Simulation summary

| Formula | Space group | Functional | Compression modulus [GPa] | measured |
|---|---|---|---|---|
| Os$_{2}$HfSi | #225 | r²SCAN | 273 | - |
| cubic BAs | #216 | r²SCAN | 141 | bulk modulus = 148 GPa (zinc blende) |